Computed values

Zr2BSb [P63/mmc], (10-12) surface by r²SCAN -> γ_surf 1.65 J m⁻²
TiP-type HfAs [P63/mmc], (10-12) surface by r²SCAN -> WF 3.54 eV
Fe3Co2 [R-3m] by r²SCAN -> largest atomic magnetic moment 3.00 μB, spontaneous magnetization 2.47 T, abs((N_↑ − N_↓)/(N_↑ + N_↓)) at EF 37 %, E(lowest non-FM order) − E(FM) 231 meV per magnetic atom; vs measured: Fe3Co2 (Im-3m): saturation magnetisation = 2.45 T (film, electrodeposited with 3 g/L reducer additive, unannealed, under 0.8% boron, VSM)
HfTaN [P4/nmm] by the Boltzmann equation for a metal (on r2SCAN's electron-phonon coupling, with PBEsol's spin-orbit correction) -> r2SCAN electron mean free path at 300 K, including any spin-orbit correction 5.1 nm, resistivity due to electron-phonon scattering at 300 K 29.37 μΩ-cm, r2SCAN resistivity of a square wire of width 8 nm at 300 K, including any spin-orbit correction 44.1 μΩ-cm, Drude relaxation time at 300 K (r2SCAN, with any spin-orbit correction) 7.2 fs, r2SCAN electrical resistivity anisotropy ratio (max/min, including any SOC correction) 1.27, minimum over directions of the phonon-limited resistivity ρ at 300 K (r2SCAN, with SOC correction if any) 27.28 μΩ-cm
Gd2Sn2O7 [Fd-3m] by HSE06 -> calculated band gap Eg 4.53 eV; vs measured: band gap = 4.9 eV (experimental value quoted from Pei et al.)
TmFe5B2 [Immm] by r²SCAN -> V/N 11.5 Å³ per atom
MgCd2Se2S [Cmc2_1] by HSE06 -> calculated minimum vertical gap between the valence and conduction bands 2.46 eV
α-SnSe [Pnma] by r2SCAN+rVV10 -> calculated minimum vertical gap between the valence and conduction bands 1.13 eV; vs measured: smallest direct gap = 1.05 eV (orthorhombic layered Pmcn, 300 K, polarised white-light reflection/transmission)